(010) In₃GaP₄ surface (Cm), 6.1 Å film / DFT-PBEsol / E_vac − E_VBM 5.53 eV
(112̄0) CuPt-ordered Ga₂PAs surface, 5.8 Å film / HSE06@PBE / E_vac − E_VBM 5.53 eV
Bi₂InSbTe₃Se₃, isolated sheet / r²SCAN+D3(BJ) (remark: doubtful) / E_vac − E_VBM 5.64 eV
lithium bismuthate (LiBiO₃) (R3̄c), (112̄0) slab, 5.5 Å film / DFT-r2SCAN / E_vac − E_VBM 7.35 eV
(112̄0) TlVC₂ surface (R3m), 5.2 Å film / DFT-PBE / E_vac − E_VBM 4.46 eV
(100) InGaAl₂N₄ surface (I4̄), 9.1 Å film / r²SCAN+D3(BJ)-ATM / E_vac − E_VBM 5.05 eV
ditantalum pentoxide (Ta₂O₅) (Cmmm), (010) slab, 19.7 Å film / SCAN / E_vac − E_VBM 5.91 eV
Janus SnSSe (P3m1), sheet, 1 layer / HSE06@PBE (remark: doubtful) / E_vac − E_VBM 6.45 eV
(112̄0) CdZnTe₂ surface (P3m1), 8.8 Å film / HSE06@PBE / E_vac − E_VBM 5.84 eV
GaBAsSb (R3m), (11-20) surface, 7.6 Å film / HSE06@PBE / E_vac − E_VBM 5.10 eV
rosiaite (lead metaantimonate), (112̄0) slab, 8.1 Å film / HSE06@PBE / E_vac − E_VBM 8.18 eV
CdI2-type stannic selenide, isolated sheet, 4 layers / r²SCAN+rVV10 / E_vac − E_VBM 6.18 eV
2H-stannic sulfide (P3̄m1), isolated sheet, 4 layers / PBE0@PBE / E_vac − E_VBM 7.56 eV [experimental value: SnS2 (P-3m1): ionisation energy = 6.54 eV]
YScO3 (P21/m), (010) surface, 7.5 Å film / WC / E_vac − E_VBM 4.85 eV
WSTe (R3m), sheet, 1 layer / DFT (LDA) (remark: doubtful) / E_vac − E_VBM 6.03 eV
(112̄0) AuGaTe₂ surface (P3m1), 4.4 Å film / DFT (LDA) / E_vac − E_VBM 5.54 eV
(101) Li₄WO₄ surface (I4/m), 8.7 Å film / DFT-PBEsol / E_vac − E_VBM 2.18 eV
Sn₂Ge₂TeSe₃, isolated sheet / DFT-PBE (remark: doubtful) / E_vac − E_VBM 4.71 eV
indium monoantimonide (InSb), thin (110)-oriented layer, about 11 Å thick / DFT (LDA) / E_vac − E_VBM 4.70 eV
(0001) α-quartz silicon(IV) oxide surface, 5.4 Å film / DFT-PBE / E_vac − E_VBM 8.26 eV [experimental value: SiO2 (amorphous): ionisation energy = 9.4 eV]
(110) zinc-blende aluminum monophosphide surface (F4̄3m), 3.9 Å film / DFT-PBE / E_vac − E_VBM 6.06 eV
diantimony triselenide (Sb₂Se₃) (Pnma), isolated sheet, 1 layer / r²SCAN+D3(BJ)-ATM / E_vac − E_VBM 5.34 eV [experimental value: Sb2Se3 (orthorhombic, Pbnm setting, Pnma): ionisation energy = 5.13 eV ((100) face, XPS valence band edge and secondary electron cut-off)]
SnGe2 (C2/m), (100) surface, 6.3 Å film, hydrogen-capped / DFT-PBEsol / E_vac − E_VBM 4.64 eV
(111) diamond-cubic germanium surface, 10.0 Å film, hydrogen-capped / DFT-PBE / E_vac − E_VBM 4.51 eV
(001) GeSiN₂O surface (P2₁), 14.4 Å film / DFT-PBEsol / E_vac − E_VBM 6.54 eV
wolframite-type MgWO4 (P2/c), (010) surface, 17.3 Å film / DFT-HSE06 / E_vac − E_VBM 8.10 eV
γ-CuI (F-43m), (110) surface, 10.5 Å film / DFT-PBEsol / E_vac − E_VBM 4.67 eV [experimental value: CuI (F-43m): ionisation energy = 6 eV (photoemission threshold)]
(112̄0) CdHgS₂ surface (R3m), 4.2 Å film / DFT-PBEsol / E_vac − E_VBM 5.83 eV
(112̄0) CsK₃Cl₄ surface (R3̄m), 4.6 Å film / WC / E_vac − E_VBM 5.72 eV
(101̄0) CsInI₂ surface (P3̄m1), 4.5 Å film / DFT-PBE / E_vac − E_VBM 5.08 eV
(100) Sr₂TiSnO₆ surface (I4/m), 8.4 Å film / DFT-PBEsol / E_vac − E_VBM 6.24 eV
YCl3 (C2/m), sheet, 2 layers / HSE06@PBE / E_vac − E_VBM 9.26 eV